Task: estimate the PBEsol result for CoAu2In [Pmmm, No. 47].
Answer: volume 16.0 Å³/atom

Task: estimate the r2SCAN result for Ta2NiSi2 [P4/mbm].
Answer: volume 14.2 Å³/atom

Task: estimate the LDA result for tetragonal zircon BiVO4 [I41/amd, No. 141].
Answer: volume 13.9 Å³/atom
As measured, BiVO4 (I41/amd) has a volume of 14.63 Å³/atom (diffraction).

Task: estimate the PBEsol result for Ni2Si3Ge [Pn-3m].
Answer: volume 13.6 Å³/atom

Task: estimate the SevenNet-l3i5 (machine-learned potential) result for Fe4CoRh [F-43m].
Answer: volume 12.0 Å³/atom

Q: What does r2SCAN give for CdSn4S5 [I4/mmm, No. 139]?
A: The volume is 24.8 Å³/atom.

Task: estimate the PBEsol result for CaMnO3 [Cmcm, No. 63].
Answer: volume 16.0 Å³/atom

Q: What does LDA give for MnFe2Si3 [Cmmm, No. 65]?
A: The volume is 12.5 Å³/atom.

Task: estimate the PBEsol result for Y4Ir3Au [P4/mmm, No. 123] (+2% [100] uniaxial strain).
Answer: volume 20.2 Å³/atom

Task: estimate the PET-OMat-S (machine-learned potential) result for Sn8Ge7Si [P3m1] (+1.5% biaxial strain in the (11-20) plane).
Answer: volume 30.5 Å³/atom

Q: What does r2SCAN give for GeSnSTe [R3m, No. 160]?
A: The volume is 26.8 Å³/atom.

Task: estimate the PET-MAD-S 1.6 (machine-learned potential) result for BaAgAlF6 [P312, No. 149] (at 3 gigapascals).
Answer: volume 15.4 Å³/atom

Task: estimate the r²SCAN+SOC result for HfCuGa2 [Cmcm, No. 63].
Answer: volume 15.6 Å³/atom

Q: What does HSE12s give for TaNb2W4Cu [R-3m, No. 166]?
A: The volume is 16.1 Å³/atom.

Task: estimate the vdW-DF2 result for α′-Ag3In [Pm-3m, No. 221].
Answer: volume 21.7 Å³/atom
In the lab, it shows a volume of 17.79 Å³/atom (diffraction).

Q: What does r²SCAN+rVV10 give for Mo2RhCo [P4/mmm, No. 123]?
A: The volume is 13.5 Å³/atom.

Q: What does r2SCAN give for Mg3ZnO4 [Cmmm, No. 65]?
A: The volume is 9.4 Å³/atom.

Q: What does PBEsol give for Na2Li2RhO4 [C2/m, No. 12]?
A: The volume is 11.0 Å³/atom.

Q: What does PBEsol give for Ga2GeN [P63/mmc, No. 194]?
A: The volume is 13.8 Å³/atom.

Q: What does PBEsol give for PbMgSn3Se2Te3 [Amm2, No. 38] (ε_biax = -1% in the (001) plane)?
A: The volume is 28.1 Å³/atom.

Q: What does r2SCAN give for Mg3InHf4Co6 [Pm, No. 6]?
A: The volume is 16.1 Å³/atom.

Task: estimate the r2SCAN result for Ti3Ru2In3 [P-62m].
Answer: volume 17.6 Å³/atom

Task: estimate the MACE-MPA-0 (machine-learned potential) result for GeSi12C [R3m, No. 160] (ε_biax = +0.5% in the (0001) plane).
Answer: volume 19.4 Å³/atom

Q: What does r2SCAN give for LaPdGeN [P4/nmm, No. 129]?
A: The volume is 17.6 Å³/atom.